RhCdH3 (Pm-3m) by r2SCAN → cell volume per atom 8.9 Å³/atom
C3ScTbW2 (Cm) by PBEsol, quasi-harmonic to first order → average linear thermal expansion coefficient at 300 K (PBEsol) 5.1 ppm/K, average linear thermal expansion coefficient from 300 to 1000 K calculated with PBEsol 6.1 ppm/K, Grüneisen γ (PBEsol, 300 K) 1.13, PBEsol temperature derivative of pressure at constant volume at 300 K 2.65 MPa/K
ordered CuSe0.25S0.75 (R-3m) by r²SCAN+rVV10 → formation enthalpy -0.22 eV/atom
PbMgF6 (R-3) by HSE06 → calculated bandgap energy 5.43 eV
Ni3Zn (Pm-3m) by r2SCAN → formation enthalpy -0.10 eV/atom
zinc-blende AsB by r²SCAN, of the electrons alone → refraction index 3.053, birefringence 0.000 [expt.: refractive index = 3.04 (at 908 nm, Fabry-Perot interference)]
Mn2Co3Ge (R-3m) by r2SCAN → formation enthalpy -0.15 eV/atom
cubic Br3CsSn by r²SCAN+rVV10 → electron effective mass m* 0.26 m₀
O8SrTl4V2 (P2_1) by r²SCAN+rVV10 → formation enthalpy -2.09 eV/atom
ZnGa2AsP2H3Se (Cmc21) by the Wannier-Mott model (on r²SCAN's masses and permittivity) → exciton radius in the hydrogenic Wannier-Mott model 28.2 Å, excitonic binding energy E_B from the Mott–Wannier model 0.038 eV
Nb4C2PCl2 (R3m) by r²SCAN+rVV10 → cell volume per atom 15.4 Å³/atom
Au4Cd (I4/m) by r2SCAN → formation enthalpy -0.12 eV/atom